PBE predicts that ordered Zr0.5Ti0.5Se2 (P21) has an atomic volume of 22.7 Å³ per atom. In experiments on Zr0.5Ti0.5Se2 (P2/m), the volume is 23.13 Å³/atom (diffraction).

MACE-MPA-0 (machine-learned potential) predicts that Sc5AlN6 (R3) (remark: doubtful) has an atomic volume of 12.9 Å³ per atom.